First-principles data

Calculations on NaCl-type sodium iodide (P = 2 GPa) with r2SCAN meta-GGA yield a hole mass (harmonic mean over directions) of 0.748 m_e.

Calculations on Al2As2GaSb (space group I-4m2) with DFT (PBEsol) yield a transverse speed of sound in a polycrystal of 2.845 km/s and an elastic Debye temperature of 322.5 K.

With MACE-MPA-0 (machine-learned potential), we obtain for AgAlCuTi (space group P4mm) (remark: without LO-TO splitting) a highest zone-center phonon frequency of 296 cm-1.

With PET-MAD-S 1.6 (machine-learned potential), we obtain for carborundum (space group P3m1) (P = 5 GPa) a volume of 10.1 Å³/atom. In the lab, SiC (R3m) at ambient pressure shows a volume of 10.33 Å³/atom (diffraction).

Calculations on zinc-blende boron nitride with DFT (PBEsol) yield a volume of 5.9 Å³/atom. In experiments on it, the volume is 5.91 Å³/atom (diffraction).

Calculations on TaW7 (space group Im-3m) with r2SCAN meta-GGA (remark: without LO-TO splitting) yield a highest zone-center phonon frequency of 227 cm-1.

With DFT (PBEsol), we obtain for anhydrous cadmium sulfate (space group I-4) a calculated smallest direct gap of 4.106 eV.

Calculations on Ruddlesden-Popper distrontium titanate with WC (remark: doubtful) yield a mean electron effective mass of 0.58 m_e.

With r2SCAN+rVV10, we obtain for rock-salt calcium monosulfide (space group Fm-3m) (uniaxial strain ε = -1% along [001]) (remark: doubtful) a mean electron effective mass of 0.41 m_e.

Calculations on hexagonal ReB2 (space group P63/mmc) with DFT (PBEsol) (remark: without LO-TO splitting) yield a highest zone-center phonon frequency of 800 cm-1.

With DFT (PBEsol), we obtain for AlInN2 (space group R3m) (-0.8% isotropic strain within the (0001) plane) a volume of 12.7 Å³/atom.

With DFT (PBEsol), we obtain for CuY (space group Pm-3m) a formation energy of -0.22 eV/atom. In the lab, it shows a formation enthalpy of -39 kJ/mol.